1. TaSe2 [P63/mmc], Bi substituting for Se, 1 in 16: PBE+D3(BJ) cell parameter a 3.392 Å, lattice parameter c 12.97 Å, ⟨d<sub>NN</sub>⟩ (dopant site, 3-fold coordination) 3.062 Å, volume change per atom 0.435 %
2. Li2Cu2SeTe [P4mm], As substituting for Te, 1 in 4: r²SCAN cell parameter a 3.980 Å, lattice parameter c 6.442 Å, ⟨d<sub>NN</sub>⟩ (dopant site, 9-fold coordination) 2.613 Å, volume change per atom -2.783 %
3. NbSe<sub>2</sub>Br<sub>2</sub> [C2/m]: PBE+D3(BJ) cell parameter a 6.603 Å, lattice constant b 11.68 Å, lattice parameter c 7.010 Å, density 5.428 g/cm^3, average nearest-neighbor distance 2.543 Å, lattice angle β of the conventional cell 111.6 °; vs measured: a = 6.662, b = 11.677, c = 7.083 Å (293 K, X-ray diffraction, on the paper's own axes)
4. ordered SnSe<sub>0.5</sub>Te<sub>0.5</sub> [R-3m]: PBEsol cell parameter a 4.323 Å, lattice parameter c 21.07 Å, density 6.486 g/cm^3, average nearest-neighbor distance 3.019 Å, minimum interatomic distance 2.984 Å
5. Al<sub>2</sub>Ga<sub>3</sub>As<sub>4</sub>Sb [Cm], Si on the As site (Si<sub>As</sub>) (site 2 of 4), 1 out of 12: PBEsol cell parameter a 7.043 Å, lattice constant b 4.071 Å, lattice parameter c 16.85 Å, ⟨d<sub>NN</sub>⟩ (dopant site, 4-fold coordination) 2.404 Å, volume change per atom -0.729 %
6. ordered LiBr<sub>0.75</sub>Cl<sub>0.25</sub> [Pm-3m], O on the Br site (O<sub>Br</sub>), 1 out of 12: PBE cell parameter a 5.348 Å, ⟨d<sub>NN</sub>⟩ (dopant site, 6-fold coordination) 1.973 Å, volume change per atom -4.274 %
7. ordered Zr<sub>0.5</sub>Ti<sub>0.5</sub>Si [Pmc2<sub>1</sub>]: PBE cell parameter a 3.728 Å, lattice constant b 5.182 Å, lattice parameter c 6.813 Å
8. Ge5Si3C4 [Pm], Ga substituting for Ge (site 2 of 5), 20% Ga: PBE cell parameter a 6.201 Å, lattice constant b 3.365 Å, lattice parameter c 8.653 Å
9. NbLaBa<sub>2</sub>O<sub>6</sub> [C2/m], Cl on the O site (Cl<sub>O</sub>) (3-fold site), 1 out of 18: PBE cell parameter a 10.78 Å, lattice constant b 6.103 Å, lattice parameter c 6.222 Å, ⟨d<sub>NN</sub>⟩ at the dopant site 2.565 Å, volume change per atom 3.650 %
10. ordered GaP<sub>0.8</sub>As<sub>0.2</sub> [Cm], Ge on the Ga site (Ge<sub>Ga</sub>) (site 2 of 5), 1 out of 15: PBEsol cell parameter a 12.85 Å, lattice constant b 3.888 Å, lattice parameter c 9.490 Å, ⟨d<sub>NN</sub>⟩ (dopant site, 4-fold coordination) 2.394 Å, volume change per atom 0.397 %
11. silver(I) chloride, (110) thin film, approximately 10 Å thick: PBEsol cell parameter a 3.853 Å, lattice constant b 5.449 Å, average nearest-neighbor distance 2.656 Å, vertical distance between the top and bottom atoms 7.740 Å
12. NiPtSi<sub>2</sub> [Pmc2<sub>1</sub>]: PBEsol cell parameter a 3.449 Å, lattice constant b 5.780 Å, lattice parameter c 5.346 Å
13. Pt<sub>3</sub>Sc<sub>2</sub>Si<sub>2</sub> [Pbam]: PBEsol cell parameter a 6.338 Å, lattice constant b 8.665 Å, lattice parameter c 4.029 Å, density 10.98 g/cm^3, average nearest-neighbor distance 2.518 Å, minimum interatomic distance 2.395 Å; vs measured: a = 6.349, b = 8.68, c = 4.032 Å (298 K, diffraction, on the paper's own axes)
14. Pt2Si [P31m], Pd substituting for Pt (11-fold site), 1 in 18: PBEsol cell parameter a 6.462 Å, lattice parameter c 3.562 Å, ⟨d<sub>NN</sub>⟩ (dopant site, 11-fold coordination) 2.777 Å, volume change per atom -0.156 %
15. ordered PbS<sub>0.5</sub>Se<sub>0.5</sub> [Pmm2]: r²SCAN cell parameter a 4.300 Å, lattice constant b 6.072 Å, lattice parameter c 4.342 Å, density 7.697 g/cm^3, average nearest-neighbor distance 2.956 Å, avg. distance from Se to its 6 NNs 3.051 Å
16. Al<sub>4</sub>Ni<sub>3</sub>Co [R-3m], Mn on the Co site (Mn<sub>Co</sub>), 1 out of 4: PBEsol cell parameter a 4.037 Å, lattice parameter c 19.83 Å, ⟨d<sub>NN</sub>⟩ (dopant site, 8-fold coordination) 2.472 Å, volume change per atom 0.346 %
17. HfWN2 [P-6m2]: PBE cell parameter a 2.947 Å, lattice parameter c 5.900 Å
18. As2Sb2Se3Te3, sheet: PBE cell parameter a 3.998 Å, lattice constant b 24.29 Å, vertical distance between the top and bottom atoms 4.013 Å
19. ZnMgSSe [R3m]: r²SCAN cell parameter a 3.990 Å, lattice parameter c 19.73 Å, density 3.675 g/cm^3, average nearest-neighbor distance 2.428 Å, minimum interatomic distance 2.409 Å
20. NbSTe, two-dimensional crystal: PBEsol cell parameter a 3.251 Å, lattice constant b 6.080 Å, average nearest-neighbor distance 2.564 Å, vertical distance between the top and bottom atoms 3.889 Å, avg. distance from Te to its 3 NNs 2.844 Å
21. perovskite caesium cadmium fluoride, In on the Cd site (In<sub>Cd</sub>), 1 out of 7: PBEsol cell parameter a 4.478 Å, volume change per atom 1.050 %
22. hexagonal BaTiO3 [P63/mmc], In substituting for Ti (site 2 of 2), 1 in 6: PBE cell parameter a 5.823 Å, lattice parameter c 14.30 Å, ⟨d<sub>NN</sub>⟩ (dopant site, 6-fold coordination) 2.160 Å, volume change per atom 3.926 %
23. ordered Sc<sub>0.8</sub>In<sub>0.2</sub>N [Immm]: PBE cell parameter a 3.230 Å, lattice constant b 4.559 Å, lattice parameter c 16.09 Å, density 5.113 g/cm^3, average nearest-neighbor distance 2.245 Å, minimum interatomic distance 2.219 Å
24. ZnHg<sub>6</sub>SeTe<sub>6</sub> [R3m], P on the Te site (P<sub>Te</sub>) (site 3 of 6), 5.56% P-doped: PBE cell parameter a 4.575 Å, ⟨d<sub>NN</sub>⟩ (dopant site, 4-fold coordination) 2.440 Å, volume change per atom -1.921 %
25. BiGeSbTe4 [R3m, No. 160], P on the Te site (P_Te) (next to 3 Bi), 1 in 16: r2SCAN+rVV10 cell parameter a 4.250 Å, lattice parameter c 41.49 Å, ⟨d<sub>NN</sub>⟩ (dopant site, 3-fold coordination) 2.714 Å, volume change per atom -2.991 %
26. ZnSiS<sub>3</sub> [R3m]: PBE+D3(BJ) cell parameter a 3.442 Å, lattice parameter c 26.79 Å, density 3.437 g/cm^3, average nearest-neighbor distance 2.304 Å, average layer spacing d<sub>avg</sub> 8.930 Å
27. Mo3Ru6Co [P3m1], Cr substituting for Mo (site 1 of 3), 16.7% Cr: PBEsol cell parameter a 2.700 Å, lattice parameter c 21.42 Å, ⟨d<sub>NN</sub>⟩ (dopant site, 12-fold coordination) 2.665 Å, volume change per atom -1.335 %
28. titanium monosilicide [Cmmm]: PBEsol cell parameter a 3.635 Å, lattice constant b 4.110 Å, lattice parameter c 3.789 Å, density 4.457 g/cm^3, average nearest-neighbor distance 2.625 Å, minimum interatomic distance 2.625 Å; vs measured: TiSi (Pnma): density 4.21 g/cm³ (X-ray)
29. Al<sub>3</sub>Ga<sub>2</sub>P<sub>2</sub>As<sub>3</sub> [Imm2]: PBE cell parameter a 3.992 Å, lattice constant b 19.95 Å, lattice parameter c 5.643 Å, density 3.748 g/cm^3, average nearest-neighbor distance 2.420 Å, minimum interatomic distance 2.395 Å
30. PbSnO2 [I-4m2]: rVV10 cell parameter a 7.943 Å, lattice parameter c 10.01 Å
31. MoWS<sub>3</sub>Te [P3m1], In on the W site (In<sub>W</sub>), 1 out of 4: r2SCAN+D3(BJ) cell parameter a 3.338 Å, lattice parameter c 12.56 Å, ⟨d<sub>NN</sub>⟩ (dopant site, 6-fold coordination) 2.568 Å, volume change per atom 3.412 %
32. BiSbSTe<sub>2</sub> [R3m]: PBE+D3(BJ) cell parameter a 4.194 Å, lattice parameter c 29.02 Å, density 6.963 g/cm^3, average nearest-neighbor distance 2.964 Å, average layer spacing d<sub>avg</sub> 9.674 Å